Simulation summary

| Compound | Space group | Case | Functional | Result | experiment |
|---|---|---|---|---|---|
| ordered Sn0.25Si0.25Ge0.5 | R3m | - | GFN1-xTB (tight binding) | V/N 25.3 Å³ per atom | - |
| SrGa2 | P6/mmm | uniaxial [1-100] strain of -1.5% | optB88-vdW | average DOS within approximately ±0.2 eV of the Fermi level 0.446 states/eV per atom; ⟨v_F⟩ 5.537 10⁵ m/s; total energy per atom referenced to zero strain 1.917 meV per atom; σ_uniaxial (tensile > 0) -1.665 GPa | - |
| GeSi2Sb4 | P2_1/m | - | PBEsol | V/N 31.4 Å³ per atom | - |
| HfSiC2 | R3m | uniaxial [1-100] strain of +1.5% | PBE | calculated lowest direct band-gap energy E_dir 1.284 eV | - |
| LiNbO3 | C2/m | - | HSE06@PBE | calculated lowest direct band-gap energy E_dir 5.701 eV | LiNbO3 (R3c): smallest direct gap = 3.8 eV (single crystal, optical absorption) |
| NiAg3In8 | C2 | uniaxial [001] strain of -1% | PBEsol | total energy per atom referenced to zero strain 0.298 meV per atom; σ_uniaxial (tensile > 0) -0.358 GPa | - |
| GaN5O14 | I-4 | biaxial ε_∥ = +1.5%, (001) plane | r²SCAN+D3(BJ) | lattice parameter a 9.325 Å; length of lattice vector c 5.678 Å; density 2.447 g/cc; mean distance to the closest neighbouring atom 1.266 Å; shortest Ga–neighbor distance in the first coordination shell 1.879 Å; maximum first-shell bond length around gallium 1.879 Å | unstrained GaN5O14 (I-4): a = 9.277, c = 6.115 Å (single crystal, 298 K, single-crystal X-ray diffraction) |
| LiIrGa2 | Fm-3m | +3% biaxial strain in the (001) plane, other dimensions held | PBEsol | calculated band-gap energy 0.00 eV | unstrained LiIrGa2 (Fm-3m): band gap = 0 eV (a metal, no gap) |